Benchmark for Sr2NF (Fd-3m)

### Lattice constant a
| source | value | notes |
|---|---|---|
| r2SCAN | 10.64 Å | calculated |
| HSE06 | 10.66 Å | calculated |
| lab | 10.765 Å | single crystal, single-crystal X-ray diffraction |
| lab | 10.692 Å | single crystal, single-crystal X-ray diffraction |